Within HSE06 hybrid DFT, CdInGaSe₄ (cadmium indium gallium selenide) (space group I4̄) is found to have a calculated Eg (direct) of 1.80 eV.

rubidium phosphinate (space group Imm2) was studied in HSE06 hybrid DFT, where its calculated Eg (direct) equals 6.23 eV, its calculated density equals 2.46 g/cm^3 and its energy relative to competing phases equals 57 meV per atom.

Within HSE06 hybrid DFT, Hg2AlSBr2 (space group P-1) is found to have a calculated Eg (direct) of 2.36 eV.

Bi2TeS2 (space group R3m) was studied in HSE06 hybrid DFT, where its calculated Eg (direct) equals 1.21 eV.

BaSi2O5 (space group Pmn21) (no spin) was studied in r2SCAN meta-GGA, where its calculated Eg (direct) equals 5.70 eV.

Within HSE06 hybrid DFT, SbSiTe₃ (space group R3̄) is found to have a calculated Eg (direct) of 0.92 eV. As measured, it has a band gap of 0.6 eV (powder, optical absorption edge).

potassium acid carbonate (space group P1) was studied in HSE06 hybrid DFT, where its calculated Eg (direct) equals 7.31 eV.

Pb₄MgIn₂O₈ (lead magnesium indium oxide) (space group P1̄) was studied in HSE06 hybrid DFT, where its calculated Eg (direct) equals 1.87 eV.

Within HSE06 hybrid DFT, CuInSn₂P₄ (copper indium tin phosphide) (space group I4̄) is found to have a calculated Eg (direct) of 0.97 eV.

Within HSE06 hybrid DFT, TlCuBe₂Te₄ (thallium copper beryllium telluride) (space group Pc) is found to have a calculated Eg (direct) of 1.05 eV.

BrF₂In (space group C2/m) was studied in HSE06 hybrid DFT, where its calculated Eg (direct) equals 4.22 eV.

calcium metaborate (space group I4̄) was studied in HSE06 hybrid DFT, where its calculated Eg (direct) equals 8.74 eV.